When delta-molybdenum mononitride in P63mc (uniaxial [0001] strain of +1.5%) is calculated with PET-MAD-S 1.6 (machine-learned potential), the strain-induced change in total energy is 2.642 meV per atom and the uniaxial stress (+ tensile, − compressive) is 5.833 GPa.

We ran PBE+D3 on Cd3 S1 Se1 Te1 in P3m1 and found that its incompressibility is 48 GPa.

When Ge1 Hf1 In2 O7 in Cm ((001) in-plane biaxial strain of +1.5%) is calculated with HSE06@PBE, the computed direct band gap is 4.048 eV.

When P1 Pb1 S1 Y1 in P4/mmm is calculated with AM05, the computed bandgap energy is 0.00 eV.

We ran PBEsol on Mg2 O6 Ti1 Zr1 in I4mm and found that its formation enthalpy is -2.81 eV/atom.

When Cu1 Mg1 Se2 in R3m (uniaxial [0001] strain of -2%) is calculated with PET-OMat-S (machine-learned potential), the strain-induced change in total energy is 1.525 meV per atom and the uniaxial stress (+ tensile, − compressive) is -1.026 GPa.

When a sheet of PbSnI6 (+2.4% biaxial strain in its plane) is calculated with PBEsol (remark: doubtful), the conduction-band effective mass is 1.78 m_e.

We ran HSE06 on Fe3 Ge1 O1 S4 in P-6m2 ((0001) in-plane biaxial strain of +2.4%) and found that its largest atomic spin magnetic moment is 3.608 μB.

When Mo2SSe3 in Imm2 is calculated with r²SCAN+D3(BJ), the cell volume per atom is 19.8 A^3/atom.

We ran r²SCAN on NbWAl6 in P4/mmm and found that its density ρ is 5.946 g cm⁻³, its ⟨dNN⟩ is 2.701 angstrom, its a-axis lattice constant is 3.820 angstrom, its lattice parameter c is 8.395 angstrom and its mean distance d_avg of the 12 nearest atoms from the Nb site is 2.811 angstrom.

When BaSrZr2O6 in P4/mmm is calculated with PBEsol, the computed bandgap energy is 3.22 eV.

When Bi2Te3 (bismuth telluride) in R-3m is calculated with PBE+D3(BJ) (remark: doubtful: the gap is so narrow that the bands may be inverted), the conduction-band effective mass is 0.08 m_e. Measurements on it find an electron mass of 0.58 m_e (tetradymite, density-of-states).

We ran r²SCAN on a sheet of AlGaMgS4 (remark: doubtful) and found that its work function Φ is 7.59 eV.

We ran SevenNet-l3i5 (machine-learned potential) on Hg2SeTe in P2 and found that its VRH shear modulus G is 5.65 GPa and its E_VRH is 13.81 GPa.

When Al1 As3 Ga1 In1 in Cm (uniaxial [001] strain of +1%) is calculated with SevenNet-l3i5 (machine-learned potential), the cell volume per atom is 25.7 A^3/atom.

When B2 Ga1 In1 N4 in P2/m is calculated with MACE-MPA-0 (machine-learned potential) (remark: without LO-TO splitting), the highest phonon wavenumber at q = 0 (without LO–TO splitting) is 1711 cm^-1.

We ran PW91 on orthorhombic CaCl2 in Pnnm and found that its cell volume per atom is 28.9 A^3/atom. Experiment gives it a volume of 28.09 Å³/atom (diffraction).

We ran PBE on hexagonal-diamond germanium in P63/mmc and found that its VRH shear modulus G is 42.40 GPa, its E_VRH is 102.1 GPa, its isotropic Poisson ratio (VRH) is 0.204, its Vickers hardness (empirical model) is 6.403 GPa, its longitudinal wave velocity of the polycrystalline aggregate is 4.782 km s⁻¹ and its polycrystalline shear wave velocity is 2.916 km s⁻¹. As measured, Ge (Fd-3m) has a shear modulus of 54.6 GPa, a Young's modulus of 138 GPa and a longitudinal speed of sound of 5.41 km/s. As measured, Ge (cubic, Fd-3m) has a Poisson's ratio of 0.278 and a transverse speed of sound of 3.2 km/s. As measured, Ge (diamond, Fd-3m) has a Knoop hardness of 780 kgf/mm² (300 K).

When AlSb2PTe5 in P3m1 is calculated with LDA, the DOS within ~0.4 eV of EF is 0.372 states/eV per atom.

When ordered GaSe0.5S0.5 in P-6m2 (uniaxial [1-100] strain of -1%) is calculated with PBE+D3(BJ), the a-axis lattice constant is 3.667 angstrom, the lattice parameter c is 15.74 angstrom, the density ρ is 4.510 g cm⁻³, the ⟨dNN⟩ is 2.410 angstrom, the shortest S–neighbor distance in the first coordination shell is 2.371 angstrom and the maximum distance from S to its first-shell neighbors is 2.378 angstrom.

When WMo3Te8 in Imm2 (-1% biaxial strain in the (010) plane) is calculated with r²SCAN+rVV10 (remark: doubtful), the conduction-band effective mass is 0.45 m_e.

When fluorite-type cobalt disilicide is calculated with SevenNet-0 (machine-learned potential), the min. optical phonon freq. at Γ (imag. as negative) is 214.7 cm^-1.

When In1 N4 Sc2 Y1 in Pmm2 ((001) biaxial strain, ε∥ = +2%, ε⊥ = 0) is calculated with WC, the directional harmonic mean hole mass ⟨1/mh*⟩⁻¹ is 0.344 m_e.

We ran PBEsol on K1 Li1 N2 Sn1 in P-4m2 ((100) in-plane biaxial strain of +1%) (remark: doubtful) and found that its directional harmonic mean hole mass ⟨1/mh*⟩⁻¹ is 1.840 m_e.